[DFT-LDA] Ni3GeSi2 [Pm], -2% uniaxial deformation along [001] (remark: doubtful: the k-mesh, or the interpolation on it, may be too coarse): energy relative to the unstrained structure = 0.883 meV atom⁻¹, applied uniaxial stress (σ > 0 for tension) = 0.440 GPa
[DFT (PBEsol)] Al4AsSb3 [Amm2]: mean atomic volume = 28 Å³/atom
[DFT (PBE)] GeSn2N4 [Pm], at 4 GPa: conduction-band effective mass = 0.17 m0
[PBE+D3(BJ)] NaZn2Ge2 [I4/mmm], +2% uniaxial deformation along [001]: electronic DOS in a window of about ±0.2 eV centered on the Fermi energy = 0.192 states/eV per atom, energy relative to the unstrained structure = 2.307 meV atom⁻¹, applied uniaxial stress (σ > 0 for tension) = 2.034 GPa
[DFT (PBE)] Ru7Co [Pmmm]: electronic DOS in a window of about ±0.2 eV centered on the Fermi energy = 1.199 states/eV per atom, spin polarization near the Fermi level = -5.63 %, highest spin magnetic moment among all atomic sites = 1.014 Bohr magnetons
[DFT (PBEsol)] La2CrO6 [I-42m]: computed band-gap energy = 2.3 eV [experiment: La2CrO6 (C2/c): band gap = 2.39 eV (powder, diffuse reflectance absorption edge)]
[MACE-MPA-0 (machine-learned potential)] Pb2BiTaO6 [Fm-3m] (remark: without LO-TO splitting): maximum zone-center phonon frequency (no LO-TO splitting) = 801 cm⁻¹
[optB88-vdW] In2PAs [P-4m2], at 2 GPa: frequency of the lowest Γ-point optical mode (negative values denote imaginary frequencies) = 52.48 cm⁻¹